Compound & Symmetry & Case & Theory & Remark & Result & expt. \\
\hline
cotunnite HfO2 & Pnma & Ca substituting for Hf, 1 in 16 & DFT (PBEsol) & doubtful & net spin moment of the cell 0.410 μB; largest spin moment on one atom 0.095 μB & - \\
Sc2Zr2O7 & C2/m & (010) surface, 8.9 Å film & rSCAN & - & calculated band gap 4.37 eV & - \\
AgCuBiO4 (silver copper bismuth oxide) & #74 & - & GAM & - & density of states within about 0.4 eV of the Fermi level 0.269 states/eV per atom; spin polarisation near the Fermi level 24.85 %; largest spin moment on one atom 0.459 μB & - \\
Fr2LiAlF6 (francium lithium aluminum fluoride) & #164 & - & PBE0 & - & calculated widest gap near the Fermi level 9.198 eV; calculated gap between filled and empty levels 9.198 eV & - \\
CsCl-type FeSi & - & Os_Fe defect, 12.5% Os doping & r2SCAN meta-GGA & - & density of states within about 0.4 eV of the Fermi level 0.334 states/eV per atom & - \\
Ta-W-Mo compound Ta5WMo6 & #71 & neutral V_Mo defect (next to 7 Ta and 1 W), 24 atoms per supercell & vdW-DF-cx & - & density of states within about 0.4 eV of the Fermi level 0.742 states/eV per atom & - \\
ordered Cd0.2Hg0.8S0.2Se0.8 & #44 & - & r2SCAN meta-GGA & - & energy of formation -0.34 eV per atom & - \\
Pd8Zn2Sb (palladium zinc antimonide) & #12 & (110) face, d_slab = 11.6 Å & HSE06 hybrid DFT & - & density of states within about 0.2 eV of the Fermi level 0.310 states/eV per atom & - \\
LiScPdGe (lithium scandium palladium germanide) & #216 & - & DFT (PBEsol) & - & birefringence (extraordinary less ordinary index) 0.000 & - \\
Ni3Sn2Sb (nickel tin antimonide) & #63 & (100) face, d_slab = 11.8 Å & HSE06 hybrid DFT & - & work function 4.57 eV & - \\
hexagonal GaP & - & - & r2SCAN meta-GGA & - & calculated widest gap near the Fermi level 1.729 eV; calculated gap between filled and empty levels 1.729 eV & GaP (wurtzite, P63mc): band gap = 2.13 eV (nanostructure, 4 K) \\
ZrGe2N4 & #9 & Sc_Zr defect, 1 of 4 replaced & HSE06 hybrid DFT & - & calculated widest gap near the Fermi level 1.342 eV; calculated gap between filled and empty levels 1.342 eV; net spin moment of the cell 1 μB; largest spin moment on one atom 0.598 μB & - \\
LuWO4 (lutetium tungsten oxide) & #15 & - & WC & - & density of states within about 0.4 eV of the Fermi level 0.482 states/eV per atom & - \\
Au-Hf-Zr-Sn compound Au4Hf2ZrSn4 & #42 & - & DD-r²SCANH & - & calculated widest gap near the Fermi level 0.698 eV; calculated gap between filled and empty levels 0.698 eV & - \\
Cs4BeP2 (cesium beryllium phosphide) & #166 & - & mBEEF & - & calculated widest gap near the Fermi level 1.526 eV; calculated gap between filled and empty levels 1.526 eV & - \\
LiNbO3-type ZnGeO3 & - & Re_Ge defect, 1 of 8 replaced & HSE06 hybrid DFT & - & substitution energy 1.19 eV & - \\
SnGeIn4Se8 & R3m & neutral Se vacancy (next to 3 In and 1 Sn), 28-atom cell & optB88-vdW & - & density of states within about 0.4 eV of the Fermi level 0.125 states/eV per atom & - \\
C3Se2Cl4 & #11 & - & DD-RSH-CAM & - & calculated widest gap near the Fermi level 3.449 eV; calculated gap between filled and empty levels 3.449 eV & - \\
Ta4CoSi (tantalum cobalt silicide) & #124 & (101) face, d_slab = 5.8 Å & HISS & - & work function 4.30 eV & - \\
ordered Y3GeSe1.5S0.5 & #2 & neutral S_Ge defect, 36 atoms per supercell & DFT (PBEsol) & - & density of states within about 0.4 eV of the Fermi level 0.313 states/eV per atom & - \\
Ca3MgHg4As4 (calcium magnesium mercury arsenide) & #1 & - & DFT (PBEsol) & - & mean distance from Mg to its 9 nearest neighbours 3.179 Å & - \\
V-W compound V4W5 & #139 & (100) face, d_slab = 9.2 Å & HSE06 hybrid DFT & doubtful: it includes the strain energy of another functional's geometry & surface energy 3.14 J/m² & - \\
WTiSiGe3 & C2 & (100) surface, 6.3 Å film & DFT (PBEsol) & - & work function 4.46 eV & - \\
Rh-Pd compound RhPd7 & #225 & Pt_Rh defect, 1 of 4 replaced & r2SCAN meta-GGA & - & density of states within about 0.4 eV of the Fermi level 1.603 states/eV per atom & - \\